Calculated properties

* GaIn4PSb4 (Cm, no. 8): MACE-MPA-0 (machine-learned potential) bulk elastic modulus 45 GPa
* perovskite barium stannate: LDA bulk elastic modulus 164 GPa; vs observed: bulk modulus = 146 GPa (cubic, ceramic)
* TiSi3C4 (P3m1, no. 156): PET-OMat-S (machine-learned potential) bulk elastic modulus 188 GPa
* titanium orthosilicate (P-3m1, no. 164): rigid-ion Morse (force field) bulk elastic modulus 107 GPa
* NbBiLi2O6 (R3, no. 146): PET-OMAD-S (machine-learned potential) bulk elastic modulus 106 GPa
* Ni6PtFe (Pmm2, no. 25): MACE-MPA-0 (machine-learned potential) bulk elastic modulus 206 GPa
* Ti2PbSrO6 (Pmm2, no. 25): GGA-PBE bulk elastic modulus 58 GPa
* AlGa3P4 (P-4m2, no. 115): GFN1-xTB (tight binding) bulk elastic modulus 70 GPa
* Cd5S4Se (Cm): PET-OMat-S (machine-learned potential) bulk elastic modulus 51 GPa
* B2 NiGa (Pm-3m): GGA-PBE bulk elastic modulus 152 GPa
* C40 NbSi2 (P6222): MACE-MPA-0 (machine-learned potential) bulk elastic modulus 229 GPa; vs observed: bulk modulus = 191.5 GPa (single crystal, resonant ultrasound spectroscopy)
* Si (C2/m): PET-OMat-S (machine-learned potential) bulk elastic modulus 79 GPa; vs observed: Si (diamond structure, Fd-3m): bulk modulus = 102 GPa (single crystal)
* Zr (Fm-3m): GGA-PBE bulk elastic modulus 91 GPa; vs observed: Zr (hcp, P63/mmc): bulk modulus = 94.9 GPa
* Al2NP (R3m, no. 160): GGA-PBEsol bulk elastic modulus 111 GPa
* GaB3P4 (P-43m, no. 215): GFN1-xTB (tight binding) bulk elastic modulus 124 GPa
* Cd3Hg2Te5 (R3m): MACE-MPA-0 (machine-learned potential) bulk elastic modulus 35 GPa